Computed values

Task: estimate the PBE result for the (100) surface of TiPtSi2 (Pmn21, no. 31) (t_film = 4.0 Å).
Answer: average DOS within approximately ±0.2 eV of the Fermi level 0.633 states/eV per atom

Task: estimate the vdW-DF2 result for a neutral tantalum vacancy defect in HgTaO3 (Pm-3m, no. 221) (40-site supercell, all Δμ = 0 relative to the elemental phases) (remark: doubtful: it includes the strain energy of another functional's geometry).
Answer: defect formation enthalpy ΔHf 7.6 eV

Q: What does PBE+D3(BJ) give for AsI3 (arsenic triiodide) (R-3, no. 148)?
A: The cell volume per atom is 36 Å³ per atom.
Experiment gives it a volume of 40.19 Å³/atom (diffraction).

Task: estimate the PBE result for substitutional nitrogen on the oxygen site (1-fold site) in tetragonal lead titanate (biaxial ε∥ = +0.5% on (001), 5.56% N) (remark: doubtful).
Answer: net μ_spin per cell 0.412 μ_B and maximum local spin moment 0.162 μ_B